- AgYF2I2 (R3m, #160): PBE+D3(BJ) (remark: doubtful) lattice constant c 31.16 Å
- Pb2HfTiO6 (P4mm, #99): DFT-PBEsol (remark: doubtful) lattice constant c 4.221 Å
- TiTaMo6 (P4/mmm, #123), +2% uniaxial strain along [100]: DFT-PBE lattice constant c 6.336 Å, density 10.34 g/cm³, mean distance to the nearest neighbour 2.728 Å, shortest distance from Ti to its first shell of neighbours 2.724 Å, longest distance from Ti to its first shell of neighbours 2.781 Å, mean transverse strain -0.646 %
- LuTaO4 (P-4m2): DFT-PBE (remark: doubtful) lattice constant c 5.327 Å
- AgBiSeTe (R3m, #160), +1.2% biaxial strain in the (11-20) plane: DFT-PBEsol lattice constant c 19.27 Å, density 6.767 g/cm³, mean distance to the nearest neighbour 2.770 Å, shortest distance from Te to its first shell of neighbours 2.797 Å, longest distance from Te to its first shell of neighbours 2.841 Å, strain normal to the (11-20) plane -1.292 %
- Hg2BiBr (R-3m), at 6 GPa: DFT-PBE (remark: doubtful) lattice constant c 22.26 Å
- LiVF4 (I41md), +3.6% biaxial strain in the (100) plane: DFT-PBEsol lattice constant c 6.288 Å, density 3.277 g/cm³, mean distance to the nearest neighbour 1.925 Å, shortest distance from F to its first shell of neighbours 1.889 Å, longest distance from F to its first shell of neighbours 2.430 Å, strain normal to the (100) plane -1.629 %
- Mg2HgZnO4 (P4/mmm), +1% biaxial strain in the (100) plane: DFT (r2SCAN) lattice constant c 4.510 Å, density 6.963 g/cm³, mean distance to the nearest neighbour 2.211 Å, shortest distance from Mg to its first shell of neighbours 2.211 Å, longest distance from Mg to its first shell of neighbours 2.263 Å, strain normal to the (100) plane -1.281 %
- Ge3STe2 (I4/mmm, #139): DFT-PBEsol (remark: doubtful) lattice constant c 17.13 Å
- Mg5HgTe6 (P3m1, #156): DFT (LDA) (remark: doubtful) lattice constant c 22.02 Å
- RuFe2Pd (P4/mmm, #123), +0.75% biaxial strain in the (100) plane: DFT-PBEsol (remark: not the ground state) lattice constant c 5.928 Å, density 10.17 g/cm³, mean distance to the nearest neighbour 2.546 Å, shortest distance from Fe to its first shell of neighbours 2.523 Å, longest distance from Fe to its first shell of neighbours 3.120 Å, strain normal to the (100) plane -1.287 %
- AlB2N2P (P-6m2), at 1 GPa: PBE+D3(BJ) (remark: doubtful) lattice constant c 19.38 Å, change in volume -3.584 %
- Ta2NbN3 (P-6, #174), +0.5% biaxial strain in the (10-10) plane: DFT-PBEsol lattice constant c 2.910 Å, density 12.15 g/cm³, mean distance to the nearest neighbour 2.076 Å, shortest distance from N to its first shell of neighbours 2.032 Å, longest distance from N to its first shell of neighbours 2.174 Å, strain normal to the (10-10) plane -0.362 %
- Pt2Bi (P4/nmm), +1% biaxial strain in the (100) plane: DFT-PBE lattice constant c 7.535 Å, density 16.50 g/cm³, mean distance to the nearest neighbour 2.827 Å, shortest distance from Pt to its first shell of neighbours 2.789 Å, longest distance from Pt to its first shell of neighbours 2.979 Å, strain normal to the (100) plane -1.730 %
- KLaZr2O6 (I-42m), +3% biaxial strain in the (100) plane: DFT-PBEsol lattice constant c 8.642 Å, density 5.367 g/cm³, mean distance to the nearest neighbour 2.208 Å, shortest distance from O to its first shell of neighbours 2.088 Å, longest distance from O to its first shell of neighbours 2.182 Å, strain normal to the (100) plane -2.704 %
- SrZn2Ge2 (I4/mmm, #139), -1% uniaxial strain along [100]: DFT (r2SCAN) lattice constant c 10.57 Å, density 5.990 g/cm³, mean distance to the nearest neighbour 2.712 Å, shortest distance from Zn to its first shell of neighbours 2.569 Å, longest distance from Zn to its first shell of neighbours 2.588 Å, mean transverse strain 0.246 %; vs measured: unstrained SrZn2Ge2 (I4/mmm): a = 4.391, c = 10.632 Å (powder XRD)